Computed values

* AlB2-type scandium diboride: rVV10 c33 369 GPa, c44 180 GPa, c66 220 GPa
* Nowotny chimney-ladder Mn₁₅Si₂₆: r²SCAN+D3 a-axis lattice constant 5.423 Å, unit cell dimension c 63.987 Å [experiment: a = 5.525 Å (298 K)]
* CsCl-type ScRh: HSE06+D3 a-axis lattice constant 3.153 Å [experiment: a = 3.204 Å (CsCl type)]
* Mg₇Si₄O₁₄(OH)₂ (No. 5): vdW-DF-cx E_form -2.71 eV/atom
* Nb3Au (Pm-3n): PBE0 E_form -0.12 eV/atom
* monoclinic gallium monotelluride: PBE0 theoretical direct gap Eg^dir 2.62 eV [experiment: band gap = 1.8 eV (layered, 0 K)]
* antifluorite dimagnesium germanide: r²SCAN+rVV10 E_form -0.35 eV/atom [experiment: formation enthalpy = -120 kJ/mol (most negative of the published measurements)]
* spinel zinc iron oxide: rVV10 (remark: without LO-TO splitting) highest-frequency Γ mode without LO–TO splitting 670 cm⁻¹ [experiment: highest zone-centre phonon = 647 cm⁻¹ (spinel, 300 K, Raman spectroscopy)]
* rock-salt uranium(II) oxide: revPBE+D3 E_form -2.11 eV/atom
* gadolinium hexaboride (GdB₆) (No. 221): PBE bulk modulus B 169 GPa [experiment: bulk modulus = 190 GPa (single crystal, 298 K, X-ray compression)]
* tetragonal zirconium oxide: r²SCAN volume per atom 11.3 Å³/atom [experiment: volume = 11.13 Å³/atom (diffraction)]
* zinc-blende InAs (F-43m): MS2 (remark: without LO-TO splitting) highest-frequency Γ mode without LO–TO splitting 209 cm⁻¹ [experiment: highest zone-centre phonon = 214.8 cm⁻¹]
* hexagonal FeGe (P6/mmm): r²SCAN0 volume per atom 15.7 Å³/atom [experiment: FeGe (P213): volume = 12.89 Å³/atom (diffraction)]
* Gd₅Si₃ (No. 193): LAK total magnetic moment per atom 4.74 μB per atom
* CdIn2S4 (Fd-3m): r²SCANh static dielectric constant κ 12.2 [experiment: static permittivity = 17]
* K₃B₆O₁₀Br (No. 160), geometry: r2SCAN: TASK theoretical direct gap Eg^dir 8.34 eV
* VCo3 (P63/mmc): RPBE spin moment of vanadium 0.79 μ_B, spin moment of cobalt 1.00 μ_B
* BiTeI (P3m1): RPBE (remark: it relaxed far from the starting structure; without LO-TO splitting) highest-frequency Γ mode without LO–TO splitting 141 cm⁻¹ [experiment: highest zone-centre phonon = 150 cm⁻¹ (trigonal layered ambient-pressure phase, single crystal, polarised Raman spectroscopy)]
* SmBiW₂O₉ (No. 62): PBE E_form -2.31 eV/atom
* sillenite Bi₁₂TiO₂₀, geometry: r2SCAN: r²SCAN with independent particles and HSE06's gap, where absorption reaches 1 per μm (remark: by direct transitions alone, 0.43 eV above the indirect gap) theoretical optical gap 3.95 eV [experiment: optical gap = 2.9 eV (sillenite, approximate absorption edge)]
* KBOC (K₃B₆O₁₀Cl) (No. 160): r²SCAN+rVV10 E_form -2.60 eV/atom
* cobalt(II) chromite spinel: optB88-vdW a-axis lattice constant 8.320 Å [experiment: a = 8.32 Å (spinel)]
* BaNd₂Ti₃O₁₀ (No. 11): r²SCAN0 (remark: it relaxed far from the starting structure) a-axis lattice constant 7.652 Å, b 7.574 Å, unit cell dimension c 14.407 Å, β angle 97.54 deg
* orthorhombic perovskite barium zirconium trisulfide: SCAN a-axis lattice constant 7.133 Å, b 10.024 Å, unit cell dimension c 7.018 Å [experiment: a = 7.064, b = 9.984, c = 7.022 Å (powder X-ray diffraction, on the paper's own axes)]